DFT results

Formula	Space group	System	Method	V/N [Å³ per atom]	experimental value
monoclinic RbCoGe$_{2}$O$_{6}$	C2/c	-	r2SCAN+rVV10	12.8	-
tetragonal Cd$_{6}$FeO$_{8}$	I4/mmm	-	r2SCAN+U	13.3	-
monoclinic CoSO$_{4}$·H$_{2}$O	C2/c	-	r2SCAN	9.8	volume 9.82 Å³/atom (diffraction)
cubic Cs$_{3}$YF$_{6}$	Fm$\bar{3}$m	-	r2SCAN	24.5	Cs3YF6 (I4/mmm): volume 23.21 Å³/atom (diffraction)
monoclinic KNaCdTe$_{2}$	P2/m	-	r2SCAN	34.8	-
hexagonal Na$_{2}$O$_{2}$	P$\bar{6}$2m	-	r2SCAN	12.0	volume 12.40 Å³/atom (diffraction)
orthorhombic V$_{2}$Br$_{5}$Cl	Fdd2	-	r2SCAN+U+rVV10	26.9	-
orthorhombic NaInBr$_{2}$	Cmcm	-	r2SCAN+rVV10	28.9	-
orthorhombic Mn$_{2}$NiGe$_{2}$	Pnma	-	r2SCAN	14.4	-
rhombohedral Co$_{4}$I$_{3}$Br$_{9}$	R32	-	r2SCAN	33.5	-
orthorhombic SrAl$_{2}$Si$_{4}$	Cmc2$_{1}$	spin-restricted	r2SCAN+D3	21.1	-
tetragonal YNb$_{2}$Ir$_{3}$	P4/mmm	-	r2SCAN	17.1	-
UO2	Immm	-	r2SCAN	13.7	UO2 (Fm-3m): volume 13.63 Å³/atom (diffraction)
rhombohedral Pb$_{2}$CrOsO$_{6}$	R$\bar{3}$	-	r2SCAN	12.1	-
tetragonal CoV$_{2}$O$_{6}$	I4/mmm	-	r2SCAN+U	27.1	CoV2O6 (C2): volume 11.12 Å³/atom (diffraction)
tetragonal SrAc$_{2}$Sc$_{2}$O$_{7}$	I4mm	-	r2SCAN	14.6	-
monoclinic SrYNI$_{2}$	C2/m	-	r2SCAN+rVV10	30.3	-
Cs2KPbF5	I4mm	-	r2SCAN	22.5	-
orthorhombic NaPd$_{3}$SiP	Imm2	-	r2SCAN	16.2	-
HfTi2O6	C2/m	-	r2SCANh	11.4	-
VMnB8	P21212	-	PBE	7.5	-
orthorhombic ScW$_{3}$Re$_{2}$B$_{4}$	Pmmm	-	r2SCAN	11.5	-
CuSnF6	P-1	-	r2SCAN	13.1	volume 13.44 Å³/atom (diffraction)
cubic LaTe$_{3}$	Pm$\bar{3}$m	-	PBE	30.2	-